compound & symmetry & case & expt. & method & remark & result \\
\hline
SnCa$_{4}$As & P4/mmm & - & - & DFT (PBEsol) & - & C33 79.37 GPa; C44 16.34 GPa; intraband plasma frequency ω$_{p}$ (isotropic average) 2.356 eV; intraband plasma frequency ω$_{p}$ (E ∥ ab) 2.213 eV; ħω_p,c 2.618 eV; mean ρ$_{0}$ × λ over crystal directions 32.85 10⁻¹⁶ Ω m² \\
TaSeS & P2/m & on the lattice of PtSeS & - & rVV10 & - & lowest zone-centre optic mode frequency (negative when imaginary) 32.90 cm⁻¹ \\
Au$_{4}$ScZr$_{3}$ & I4mm & - & - & HSE06 hybrid DFT & - & bulk modulus K 126 GPa \\
AuPdTi$_{4}$ & Cmmm & - & - & LAK & - & N(E) within ~0.2 eV of E$_{F}$ 0.519 states/eV per atom \\
W$_{2}$HfN$_{2}$ & Immm & - & - & DFT (PBEsol) & - & resistivity ρ at 300 K 32 μΩ-cm \\
Cs2PoBrCl5 & I4mm & - & - & r2SCAN meta-GGA & - & ρ 3.910 g cm⁻³; mean nearest-neighbour distance 2.893 Å; lattice parameter a 7.626 Å; lattice parameter c 10.69 Å; ⟨d$_{NN}$⟩ for Br 2.761 Å; ⟨d$_{NN}$⟩ for Cl 2.615 Å \\
ZnMnIn$_{2}$F$_{6}$ & Fm$\bar{3}$m & - & - & HSE06 hybrid DFT & - & formation energy -2.2 eV atom⁻¹ \\
A15 IrTi$_{3}$ & Pm$\bar{3}$n & +3.6% (001) biaxial strain & - & DFT (PBEsol) & - & lowest zone-centre optic mode frequency (negative when imaginary) 108.9 cm⁻¹ \\
AlMoTi$_{2}$N$_{2}$ & Imm2 & 4 GPa & - & DFT-LDA & - & N(E) within ~0.2 eV of E$_{F}$ 0.636 states/eV per atom \\
Cd$_{8}$PtCu$_{3}$ & Pm$\bar{3}$m & - & - & HSE06 hybrid DFT & - & average volume per atom 21 Å³/atom \\
MgBa$_{4}$S$_{5}$ & R$\bar{3}$m & - & - & HSE06 hybrid DFT & - & conduction-band effective mass 0.46 m_e \\
MoSrS$_{4}$ & I4$_{1}$/a & - & - & DFT (PBEsol) & - & formation energy -0.9 eV atom⁻¹ \\
Sb4Se4I3Cl & Cm & - & - & r2SCAN+D3(BJ) & - & conduction-band effective mass 0.33 m_e \\
Al$_{2}$ZnO$_{4}$ spinel & Fd$\bar{3}$m & -2.25% strain along the [110] axis, no transverse cell relaxation & - & WC & - & computed energy gap 4.1 eV \\
AgMgCo$_{2}$Hf$_{8}$ & I4/mmm & - & - & PET-OMat-S (machine-learned potential) & - & S-wave velocity of the polycrystalline material 2.037 km s⁻¹; Debye temperature Θ$_{D}$ from the average sound velocity 251.2 K \\
Ag$_{3}$Pt & Pm$\bar{3}$m & 2 GPa & - & r2SCAN meta-GGA & - & mean magnitude of the group velocity on the Fermi surface 9.442 10⁵ m/s \\
Ta2Zr3 & Fmmm & - & - & MACE-MPA-0 (machine-learned potential) & - & lowest zone-centre optic mode frequency (negative when imaginary) -32.93 cm⁻¹ \\
HfTi$_{4}$C$_{4}$ & I4/m & - & - & r2SCAN meta-GGA & - & formation energy -1.0 eV atom⁻¹ \\
Ti3VGa2N2 & P3m1 & - & - & SG4 & - & formation energy -1.2 eV atom⁻¹ \\
MgZrN2 & R-3m & -1% biaxial strain in the (0001) plane & - & r2SCAN+rVV10 & - & computed minimum vertical band gap 2.353 eV \\
Zn$_{2}$RuHf$_{3}$ & P4/mmm & - & - & DFT (PBEsol) & - & bulk modulus K 149 GPa \\
RuLaBa$_{2}$O$_{6}$ & R$\bar{3}$ & +2% strain along the [11$\bar{2}$0] axis, no transverse cell relaxation & unstrained RuLaBa2O6 (P-1): ordered moment = 1.96 μB (powder, for Ru, neutron diffraction) & WC & not the ground state & maximum spin magnetic moment on a single atom 1.865 Bohr magnetons \\
Rb4OCl2 & I4/mmm & - & - & DFT (PBEsol) & - & lowest zone-centre optic mode frequency (negative when imaginary) -25.33 cm⁻¹ \\
HfRb$_{2}$ClBr$_{5}$ & I4mm & - & - & PET-OMAD-S (machine-learned potential) & - & average volume per atom 32 Å³/atom \\
Zn$_{3}$S$_{2}$Te & P3m1 & -1% (0001) biaxial strain & - & DFT (PBEsol) & - & average volume per atom 22 Å³/atom \\
Sn5STe4 & C2/m & - & - & HSE06 hybrid DFT & doubtful: the gap is so narrow that the bands may be crossed or inverted & computed energy gap 0.1 eV \\
Hf$_{3}$Ca$_{2}$O$_{8}$ & C2/m & +0.75% shear deformation between [100] and [010] & - & r2SCAN meta-GGA & without LO-TO splitting & maximum zone-center phonon frequency (no LO-TO splitting) 661 cm⁻¹ \\
AlBN$_{2}$ & Pm & +1.2% (100) biaxial strain & - & DD-PBE0 & - & computed energy gap 3.1 eV \\
AuV$_{2}$C & R3m & - & - & SOGGA & doubtful: it includes the strain energy of another functional's geometry & formation energy -0.4 eV atom⁻¹ \\
CoMgSb & F-43m & - & - & MS2 & - & average volume per atom 18 Å³/atom \\
ZrSiC$_{2}$ & P6$_{3}$mc & - & - & DFT-LDA & doubtful: it includes the strain energy of another functional's geometry & formation energy 0.0 eV atom⁻¹ \\
Sc3CoAl3Ge2 & P-62m & +1% biaxial strain in the (10-10) plane & - & DFT-LDA & - & N(E) within ~0.2 eV of E$_{F}$ 0.322 states/eV per atom; strain energy 2.541 meV/atom; mean biaxial stress (tension positive) 2.447 GPa \\